crystal, space group, case, functional, result, lab value
In₂AlBAs₄, "Amm2, orthorhombic", keeping the In₂AlBP₄ lattice, hybrid DFT (HSE06), computed smallest direct gap 0.557 eV; median energy of the optical transitions 4.950 eV, -
Rh2O3(II)-type In₂O₃, -, [001]–[010] shear strain: +1.2%, DFT (LDA), computed smallest direct gap 0.944 eV, "unstrained In2O3 (Ia-3): optical gap = 3.7 eV (roughly, the onset of strong absorption, above a weak onset, at an unstated temperature)"
Sn3O4, P21/c, -, HSE12s, computed smallest direct gap 2.975 eV, -
W₂S₃Se, "R3m, rhombohedral", "R3m-type order, 5% pairs of dissimilar atoms", HSE06+D3(BJ), computed smallest direct gap 2.148 eV, -
Rb₂PdS₂, "Cmc2₁, orthorhombic", -, hybrid DFT (HSE06), computed smallest direct gap 2.693 eV, -
BaPb₂Nb₂O₈, "R3m, rhombohedral", -, DFT-PBEsol, computed smallest direct gap 3.620 eV, -
BaP₂O₄H₄, "Ccce, orthorhombic", +1% [001] uniaxial strain, DD-r2SCANH, computed smallest direct gap 8.509 eV, -
Cd₂SnO₄, "Fddd, orthorhombic", -, hybrid DFT (HSE06), computed smallest direct gap 2.142 eV; hole mass (harmonic mean over directions) 2.555 m_e; median energy of the optical transitions 8.225 eV, -
Sb7O5F11, C2, -, hybrid DFT (HSE06), computed smallest direct gap 4.836 eV, -
GaI₂, "Cm, monoclinic", -, optB88-vdW, computed smallest direct gap 2.102 eV, -
TlOCl, "Pmmn, orthorhombic", -, rev-vdW-DF2, computed smallest direct gap 0.889 eV, -
C8H14O6S2, P-1, -, rVV10, computed smallest direct gap 4.403 eV, -
GaAlPAs, "Pmm2, orthorhombic", +0.75% equibiaxial strain in (100), QSGW, computed smallest direct gap 2.284 eV, -
Cs3LiPd2H4, Amm2, -, HSE12, computed smallest direct gap 1.467 eV, -
Ag₃BiGa₂Se₆, "I4̄, tetragonal", -, MN15, computed smallest direct gap 2.939 eV, -
Sc6TeO12, R-3, at 12 GPa, DFT (LDA), computed smallest direct gap 4.006 eV, -